PBE+rVV10L gives CdO in Fm-3m (remark: doubtful) a density of states within about 0.4 eV of the Fermi level of 0.049 states/eV per atom. PBE predicts that NbSiC2 in P3m1 (+1.5% uniaxial strain along [1-100]) has a density of states within about 0.4 eV of the Fermi level of 0.408 states/eV per atom. PBE predicts that W2GeSiO8 in Pmmm (+6.75% shear strain between [001] and [100]) has a density of states within about 0.4 eV of the Fermi level of 0.333 states/eV per atom, an energy relative to the unstrained cell of 19.87 meV/atom and a shear stress of 9.056 GPa. MS2 gives HfWO4 in Pc a density of states within about 0.4 eV of the Fermi level of 0.329 states/eV per atom. r2SCAN gives TaCuAl in Amm2 (at 2 GPa) a density of states within about 0.4 eV of the Fermi level of 0.518 states/eV per atom. In the lab, CoS2 (Pa-3) shows an ordered moment of 0.85 μB (for Co, neutron diffraction). r2SCAN gives pyrite cobalt disulfide a density of states within about 0.4 eV of the Fermi level of 0.334 states/eV per atom, a spin polarisation near the Fermi level of 91.26 % and a largest spin moment on one atom of 0.941 μB. vdW-DF2 predicts that ScB7N8 in P-6m2 (on the lattice of AlB7N8) has a density of states within about 0.4 eV of the Fermi level of 0.067 states/eV per atom. PBEsol predicts that Mn4Ir3RhSi4 in Pm has a density of states within about 0.4 eV of the Fermi level of 0.513 states/eV per atom, a spin polarisation near the Fermi level of -18.28 % and a largest spin moment on one atom of 3.343 μB.